Within DFT (r2SCAN), AgMg2InS4 (Cm) (remark: signs depend on the cell's orientation) is found to have a piezoelectric stress coefficient e31 of 0.43 C/m², a piezoelectric stress coefficient e32 of -0.02 C/m², a piezoelectric stress coefficient e33 of -0.05 C/m² and a piezoelectric stress coefficient e35 of 0.09 C/m².
Within DFT (r2SCAN), AgCuPO4 (I-4) (at 300 K) is found to have an a-axis lattice thermal conductivity of 2.5 W/(m·K), a b-direction phonon thermal conductivity k_ph of 2.5 W/(m·K) and a lattice thermal conductivity along [001] of 1.2 W/(m·K).
B2 FeCo (Pm-3m) was studied in DFT (r2SCAN), where its volume equals 11.4 Å3/atom. As measured, it has a volume of 11.66 Å³/atom (diffraction).
Ag3SbF12 (P-1) was studied in PBEsol+U, where its high-frequency relative permittivity equals 4.13, its ionic dielectric constant equals 2.48, its real part of the refractive index equals 2.03, its refractive index anisotropy (Δn) equals 0.527, its reflectance R (hν < E_g) equals 0.116 and its electronic part of the polarisability (α_el) equals 29.2 Å³ per formula unit.
Within r2SCAN + SOC, CB electrons in thortveitite (Sc2Si2O7) (C2/m) is found to have a Seebeck coefficient (1e+18 cm⁻³ doping, 600 K) of -680 μV K⁻¹, a Seebeck coefficient (1e+19 cm⁻³ doping, 600 K) of -482 μV K⁻¹, a Seebeck coefficient (1e+20 cm⁻³ doping, 600 K) of -287 μV K⁻¹ and a Seebeck coefficient (1e+21 cm⁻³ doping, 600 K) of -116 μV K⁻¹.
SbSeS5 (P1) was studied in DFT (r2SCAN) (remark: signs depend on the cell's orientation), where its SHG coefficient d12 equals -8.44 pm/V, its SHG coefficient d33 equals 7.98 pm/V, its SHG coefficient d16 equals 1.84 pm/V and its SHG coefficient d31 equals -1.00 pm/V.
Within DFT (r2SCAN), Cu2MgSiS4 (Pmn21) is found to have a Fröhlich binding energy for holes of 39 meV and a binding energy E_b of the Frohlich electron polaron of 18 meV.
Positive charge carriers (holes) in BeZnSi2P4 (I-4) was studied in r2SCAN + SOC, where its (S²σ/τ)_max at T = 300 K equals 20 ×10¹⁰ W/(m K² s), its (S²σ/τ)_max at T = 600 K equals 55 ×10¹⁰ W/(m K² s) and its (S²σ/τ)_max at T = 900 K equals 96 ×10¹⁰ W/(m K² s).